DFT results

With GGA-PBE, we obtain for TiNbCN (P4/mmm, #123) a lattice constant a of 3.102 Å, a lattice constant c of 4.368 Å, a density of 6.588 g/cm³ and a mean distance to the nearest neighbour of 2.184 Å.
With GGA-PBEsol, we obtain for SiC3 (P-4m2, #115) a lattice constant a of 2.782 Å, a lattice constant c of 4.097 Å, a density of 3.357 g/cm³, a mean distance to the nearest neighbour of 1.685 Å, a shortest distance from C to its first shell of neighbours of 1.637 Å and a longest distance from C to its first shell of neighbours of 1.828 Å.
Calculations on MnPtCoNi5 (Pmmm) with GGA-PBEsol yield a lattice constant a of 3.580 Å, a lattice constant b of 5.001 Å, a lattice constant c of 5.030 Å, a density of 11.11 g/cm³ and a mean distance to the nearest neighbour of 2.481 Å.
Calculations on olivine LiFePO4 with GGA-PBEsol yield a lattice constant a of 10.23 Å, a lattice constant b of 5.965 Å, a lattice constant c of 4.680 Å, a density of 3.669 g/cm³, a mean distance to the nearest neighbour of 1.695 Å and a shortest distance from Li to its first shell of neighbours of 2.076 Å. In the lab, it shows a = 10.324, b = 6.006, c = 4.69 Å (293 K, diffraction, on the paper's own axes) and a density of 3.6 g/cm³ (triphylite).